Calculated properties

Compound; Symmetry; Case; Theory; Result; experiment
Ag2F3; R-3c; initialized in the R-3c phase; r²SCAN; "a-axis lattice constant 6.021 Å; density 6.310 g/cm^3; average nearest-neighbor distance ⟨d_NN⟩ 2.217 Å; minimum Ag–neighbor distance d_min 2.188 Å"; -
TlLi2BiCl6; R-3; -; HSE06; "a-axis lattice constant 6.660 Å; c-axis lattice parameter 23.23 Å; density 3.573 g/cm^3; average nearest-neighbor distance ⟨d_NN⟩ 2.638 Å; minimum first-shell distance around Tl 3.262 Å; distance from thallium to the furthest atom in its first coordination sphere 3.262 Å"; -
Sr3In2O6; I4/mmm; +0.75% isotropic strain within the (001) plane; r²SCAN; "a-axis lattice constant 4.157 Å; c-axis lattice parameter 20.33 Å; density 5.562 g/cm^3; average nearest-neighbor distance ⟨d_NN⟩ 2.190 Å; minimum first-shell distance around O 2.066 Å; distance from oxygen to the furthest atom in its first coordination sphere 2.115 Å"; -
C6H6S6; P21/c; -; HSE06+D3; "a-axis lattice constant 8.100 Å; cell length b 6.181 Å; c-axis lattice parameter 10.33 Å; density 1.778 g/cm^3; average nearest-neighbor distance ⟨d_NN⟩ 1.311 Å; β (conventional cell) 102.3 degrees"; a = 8.111, b = 6.146, c = 10.242 Å (293 K, X-ray diffraction, on the paper's own axes)
C34H16; P21/c; -0.75% isotropic strain within the (001) plane; HSE06+D3; "a-axis lattice constant 11.43 Å; cell length b 5.135 Å; c-axis lattice parameter 15.76 Å; density 1.524 g/cm^3; average nearest-neighbor distance ⟨d_NN⟩ 1.197 Å; minimum first-shell distance around C 1.080 Å"; -
Mg2Au2Ga; Immm; -; r²SCAN; "a-axis lattice constant 4.260 Å; cell length b 5.585 Å; c-axis lattice parameter 7.871 Å; density 9.086 g/cm^3; average nearest-neighbor distance ⟨d_NN⟩ 2.680 Å; minimum Au–neighbor distance d_min 2.578 Å"; -
CsRb4CuSb2; R-3m; -; HSE06; "a-axis lattice constant 6.259 Å; c-axis lattice parameter 29.32 Å; density 3.915 g/cm^3; average nearest-neighbor distance ⟨d_NN⟩ 3.289 Å; minimum first-shell distance around Cu 2.510 Å; distance from copper to the furthest atom in its first coordination sphere 2.510 Å"; -
In2Al6AsPSb6; Cm; -3% biaxial strain in the (001) plane; HSE06; "a-axis lattice constant 14.52 Å; cell length b 8.367 Å; c-axis lattice parameter 8.682 Å; density 4.657 g/cm^3; average nearest-neighbor distance ⟨d_NN⟩ 2.535 Å; minimum first-shell distance around Al 2.407 Å"; -